DFT results

Compound	Space group	Case	Theory	Remark	Result	experiment
monoclinic Ga3AlAs4	Cm, #8	ε_biax = -1% in the (001) plane	MACE-MPA-0 (machine-learned potential)	-	lowest ω_opt(Γ) (< 0 if imaginary) 63.07 cm-1	-
Zr3Ta3Mo2Si4	Amm2	+2.4% shear strain between [100] and [001]	PBE	-	computed band gap 0.0 eV	-
trigonal In2Al4N5P	P3m1, #156	-	PET-OMAD-S (machine-learned potential)	doubtful: it includes the strain energy of another functional's geometry	formation energy per atom -0.8 eV/atom	-
B2 FeCo	Pm-3m	-	PBEsol	-	net spin moment 2.3 Bohr magnetons per atom	saturation moment per atom = 2.5 μB (ordered CsCl type, 298 K, atomically ordered, approximate value)
rhombohedral In4NPSb2	R3m, #160	-	PBE	-	computed band gap 0.0 eV	-
rhombohedral GePbC2	R3m, #160	-	PBE	-	mean atomic volume 18 Å^3/atom	-
full-Heusler TiCo2Sn	-	-	LDA (VWN)	doubtful: the smearing may have much effect on the result	electronic density of states near the Fermi level (within about 0.2 eV) 0.848 states/eV per atom; mean Fermi velocity ⟨vF⟩ 1.935 10⁵ m/s; spin polarization P close to the Fermi level -14.64 %; maximum local spin moment 0.821 μ_B	ordered moment = 1.03 μB (for Co, Moment per Co)
tetragonal CoPtNi6	P4/mmm, #123	-	MACE-MPA-0 (machine-learned potential)	without LO-TO splitting	maximum zone-center phonon frequency (no LO-TO splitting) 254 cm-1	-
Zr3AlC2	P63/mmc	on the lattice of Nb3AlC2	revPBE	-	electronic density of states near the Fermi level (within about 0.4 eV) 0.362 states/eV per atom	-
hexagonal MoSSe	P-6m2, #187	+1% uniaxial strain parallel to [0001]	GFN1-xTB (tight binding)	doubtful: it relaxed to a cell whose proportions differ from the given one's by over 8%	lowest ω_opt(Γ) (< 0 if imaginary) 17.60 cm-1	-
FeSi-type ruthenium monosilicide	P213, #198	ε_biax = +1.5% in the (110) plane	PBE	-	crystal density 7.926 g cm⁻³; ⟨dNN⟩ 2.398 Å; shortest Ru–neighbor distance in the first coordination shell 2.387 Å; d_max from Ru to its first coordination shell 2.940 Å; perpendicular strain ε⊥ along the (110) normal -0.990 %	unstrained RuSi (cubic, T^4, P213): density = 8.3 g/cm³
orthorhombic Cu3Zn	Pmmm, #47	-	MACE-MPA-0 (machine-learned potential)	-	mean atomic volume 12 Å^3/atom	-